First-principles data

ordered Ge0.125Si0.875 in R3m, #160, silicon-site indium (site 1 of 7), 1 in 28; PET-OMat-S (machine-learned potential); energy of substitution 1.21 eV
InBP2 in R3m, #160, indium-site lead, 1 in 7; LDA; density of states N(E) averaged over approximately EF ± 0.4 eV 0.210 states/eV per atom
ordered In0.5Al0.5N in P3m1, #156; optB88-vdW; calculated widest band gap in the vicinity of the Fermi level 0.898 eV; calculated gap between the highest occupied and lowest unoccupied levels 0.898 eV; vs measured: In0.5Al0.5N (alloy, wurtzite, P63mc): optical gap 2.56 eV (film, sputtered on sapphire, degenerate n-type 10^20-10^21 cm-3, Burstein-Moss shifted)
RbK2B2Ta3O12 in Amm2, #38; PBEsol; V/N 13.2 Å^3/atom
Ga3AlO6 in Cm; PBEsol; a 12.15 Å; unit-cell edge length b 3.006 Å; unit-cell edge length c 5.774 Å
zinc-blende Si0.5Ge0.5(1 1 0) surface, 15.7 Å film, hydrogen-capped; HSE06@PBE; ionization energy 4.82 eV
α-quartz germania(0001) surface in P3221, #154, 7.6 Å film; PBE+D3(BJ); calculated band gap Eg 2.69 eV; vs measured: bulk GeO2 (hexagonal, quartz type, P3121): band gap 6.6 eV
ordered SrHf0.5Ti0.5O3(1 0 0) surface in I4/m, #87, 5.6 Å film; MACE-MPA-0 (machine-learned potential); E_surf 0.87 J m-2
CaCu5-type lanthanum pentanickel in P6/mmm, #191; LDA; V/N 13.3 Å^3/atom; vs measured: volume 14.42 Å³/atom (diffraction)
rutile titania in P42/mnm, #136, neutral vacancy on the titanium sublattice, 24-atom cell; HSE03; calculated widest band gap in the vicinity of the Fermi level 1.766 eV; calculated gap between the highest occupied and lowest unoccupied levels 0.000 eV; net spin magnetic moment per cell 4 Bohr magnetons; largest on-site spin moment 0.719 Bohr magnetons; vs measured: undoped TiO2 (rutile, P42/mnm): band gap 3.05 eV (crystalline)
galena (lead(II) sulfide) in Fm-3m, #225; rSCAN; calculated widest band gap in the vicinity of the Fermi level 0.656 eV; calculated gap between the highest occupied and lowest unoccupied levels 0.656 eV; vs measured: band gap 0.42 eV (NaCl type, 300 K, direct)
Al5GaAsP5 in Pmm2, #25, neutral antisite aluminum on the phosphorus sublattice (next to 2 Al and 2 Ga), 24-atom cell, from the pure elements; PBE+D3(BJ) (remark: doubtful: it includes the strain energy of another functional's geometry); defect formation enthalpy ΔHf 3.59 eV
GaIn2PAs2(11-20) surface in P3m1, #156, 4.2 Å film; r2SCAN; calculated Eg (direct) 2.122 eV
ScGaF6 in R-3; PBE; density ρ 3.240 g/cm³; avg. NN distance rNN 1.946 Å; a 5.439 Å; average distance d_avg from Sc to the 6 nearest atoms 2.029 Å
VTiHf2O8 in Pm, #6, hafnium-site tantalum (site 1 of 2), 1 in 4; PBE (remark: doubtful); energy of substitution 2.01 eV
AlIn6As4Sb3 in Imm2, #44; PBE (remark: doubtful: it includes the strain energy of another functional's geometry); formation energy per atom -0.16 eV atom⁻¹
zinc-blende gallium(III) nitride(1 1 0) surface, 6.4 Å film; BLYP; ionization energy 5.61 eV; vs measured: GaN (P63mc): ionisation energy 7.5 eV (p-type; sum of electron affinity and band gap)
YCI, carbon-site nitrogen in a sheet, 12.5% N; r2SCAN; density of states N(E) averaged over approximately EF ± 0.4 eV 0.218 states/eV per atom
ytterbium monotelluride (YbTe) in Fm-3m, #225; r2SCAN; a 6.275 Å; density ρ 8.081 g/cm³; avg. NN distance rNN 3.138 Å; closest atom–atom distance 3.138 Å; vs measured: a = 6.353 Å (NaCl type)
1T-tin(IV) sulfide, two-dimensional crystal, 2 layers; PBEsol+D3(BJ); average electron effective mass 0.38 mₑ
MoNbS4 in Cm, #8, two-dimensional crystal, 3 layers; revPBE; WF 5.98 eV
γ-gallium(II) selenide; MACE-MPA-0+D3(BJ) (machine-learned potential); V/N 24.6 Å^3/atom; vs measured: GaSe (P63/mmc): volume 24.24 Å³/atom (diffraction)
AlAs in I-4m2, Ge substituting for As, under -1% of biaxial strain in the (001) plane, 1 in 27; PBE+D3(BJ) (remark: doubtful: it includes the strain energy of another functional's geometry); energy of substitution 1.88 eV
Al4CuRu(1 0 0) surface in P21/m, #11, 4.1 Å film; PBE; WF 4.18 eV